Calculated properties

orthorhombic perovskite praseodymium indate was studied in r²SCAN, where its rms displacement of O along the a axis at 298 K equals 0.084 Å, its rms vibrational amplitude of O in the b direction at 298 K equals 0.094 Å and its rms displacement of O along c at 298 K equals 0.086 Å.

Bi2MgPdO6 in P21/c was studied in r²SCAN, where its rms displacement of Pd along the a axis at 298 K equals 0.054 Å, its rms vibrational amplitude of Pd in the b direction at 298 K equals 0.057 Å, its rms displacement of Pd along c at 298 K equals 0.055 Å, its rms displacement of O along the a axis at 298 K equals 0.082 Å, its rms vibrational amplitude of O in the b direction at 298 K equals 0.082 Å and its rms displacement of O along c at 298 K equals 0.084 Å.

Holes in trigonal barium tantalum gallium silicate (Ba3Ga3TaSi2O14) in P321 was studied in r²SCAN with spin–orbit coupling (remark: The holes are so heavy that they may hop rather than move in bands, which the calculation assumes), where its S at carrier concentration 1e+18 cm⁻³ and T = 600 K equals 775 μV/K, its S at carrier concentration 1e+19 cm⁻³ and T = 600 K equals 577 μV/K, its S at carrier concentration 1e+20 cm⁻³ and T = 600 K equals 379 μV/K and its S at carrier concentration 1e+21 cm⁻³ and T = 600 K equals 182 μV/K.

Holes in orthorhombic InZn2PN4 in Pmn21 was studied in HSE06 with spin–orbit coupling, where its highest power factor normalised by the relaxation time at room temperature equals 11 ×10¹⁰ W/(m K² s), its highest power factor normalised by the relaxation time at 600 K equals 23 ×10¹⁰ W/(m K² s) and its highest power factor normalised by the relaxation time at 900 K equals 32 ×10¹⁰ W/(m K² s).

Within r²SCAN+U+rVV10, CsTi2Cl7 in P21/m is found to have a maximum phonon frequency of 431 1/cm, a highest zone-centre LO frequency of 431 1/cm, a first moment of the normalized phonon density of states of 175 1/cm, a Debye temperature Θ_D based on the mean phonon frequency ⟨ω⟩ of 336 K, a width of the largest phonon bandgap of 20 1/cm and a ZPE of 32.5 meV atom⁻¹.

BaUO4 in Pbcm was studied in r²SCAN, where its one-dimensional rms displacement of Ba atoms at 298 K equals 0.093 Å, its one-dimensional rms displacement of U atoms at 298 K equals 0.064 Å and its one-dimensional rms displacement of O atoms at 298 K equals 0.105 Å.

rhombohedral indium(II) sulfide (InS) in R-3m (at 300 K) was studied in r²SCAN+rVV10, where its Λ_median of heat-carrying phonons equals 62 nm, its median v_g (heat carriers) equals 1.8 km/s and its median phonon lifetime (heat-carrying modes) equals 35 ps.

Within r²SCAN, low-cristobalite AlPO4 in C2221 is found to have a high-frequency dielectric constant of 2.14, an ε_0 − ε_∞ of 1.66, a real part of the refractive index of 1.46, a n_max − n_min of 0.003, an electronic zero-frequency reflectivity R(0) of 0.036 and an electronic polarizability of 5.82 Å³ per formula unit. When AlPO4 (P3221) is measured, the electronic permittivity is 2.35 (along c, optical value quoted from Weber's handbook). When AlPO4 (berlinite, hexagonal, P3121) is measured, the refractive index is 1.529 (at 589 nm).

Within r²SCAN with spin–orbit coupling, electrons in orthorhombic Ge4TeSe3 in Pmn21 (remark: The undoped crystal's own electrons and holes change the coefficient by 10 μV/K or more up to 10¹⁸ per cm³ at 600 K and up to 10¹⁹ at 900 K, and the second set's often at heavier doping and lower temperature too. Those values, of which some even have their sign reversed, hang on the gap, and on giving electrons and holes the same relaxation time. r2SCAN usually makes a gap too narrow. HSE06 gives these bands a gap of 0.81 eV) is found to have a S at carrier concentration 1e+18 cm⁻³ and T = 600 K of -542 μV/K, a S at carrier concentration 1e+19 cm⁻³ and T = 600 K of -400 μV/K, a S at carrier concentration 1e+20 cm⁻³ and T = 600 K of -220 μV/K and a S at carrier concentration 1e+21 cm⁻³ and T = 600 K of -103 μV/K.

Within r²SCAN with spin–orbit coupling, electrons in β′-molybdic oxide is found to have a S at carrier concentration 1e+18 cm⁻³ and T = 600 K of -650 μV/K, a S at carrier concentration 1e+19 cm⁻³ and T = 600 K of -452 μV/K, a S at carrier concentration 1e+20 cm⁻³ and T = 600 K of -257 μV/K and a S at carrier concentration 1e+21 cm⁻³ and T = 600 K of -84 μV/K.

Cr4Se3S3 in R3 (at 300 K) was studied in r²SCAN, where its Λ_median of heat-carrying phonons equals 63 nm, its median v_g (heat carriers) equals 2.8 km/s and its median phonon lifetime (heat-carrying modes) equals 21 ps.

monoclinic iron hafnium chloride (FeHfCl6) in C2/c was studied in r²SCAN+U+rVV10, where its energy above the convex hull equals 0.0 meV atom⁻¹, its mass per unit volume equals 3.74 g/cc and its heat of formation with spin-orbit effects included equals -1.767 eV atom⁻¹.

rhombohedral strontium ruthenium iridium oxide (Sr2RuIrO6) in R-3 was studied in PBEsol+U, where its highest polar LO phonon frequency equals 633 1/cm.

Within PBEsol with spin–orbit coupling, YTaB4 in P6/mmm is found to have a ρ_a(300 K) of 7.1 uOhm cm and a c-axis resistivity at room temperature of 14 uOhm cm.

Electrons in monoclinic SnHgCu2SeS3 in Cm was studied in r²SCAN with spin–orbit coupling (remark: The undoped crystal's own electrons and holes change the coefficient by 10 μV/K or more up to 10¹⁸ per cm³ at 300 K, up to 10¹⁹ at 600 K and up to 10¹⁹ at 900 K, and the second set's often at heavier doping and lower temperature too. Those values hang on the gap, and on giving electrons and holes the same relaxation time. r2SCAN usually makes a gap too narrow. HSE06 gives these bands a gap of 0.62 eV), where its S at carrier concentration 1e+18 cm⁻³ and T = 600 K equals -55 μV/K, its S at carrier concentration 1e+19 cm⁻³ and T = 600 K equals -83 μV/K and its S at carrier concentration 1e+20 cm⁻³ and T = 600 K equals -75 μV/K.

Within r²SCAN+rVV10, Ca5As4 in Cmce (at 600 K) is found to have a lattice contribution to the thermal conductivity of 1.1 W/(m·K), a κ_L (isotopically pure) of 1.1 W/(m·K), a κ_L at 100 nm grain size of 0.98 W/(m·K), a phonon thermal diffusivity D_ph of 0.66 mm²/s, a C_V of 1.64 MJ/(m³ K) and a heat-capacity-weighted anharmonic linewidth-to-frequency ratio in percent of 4.8.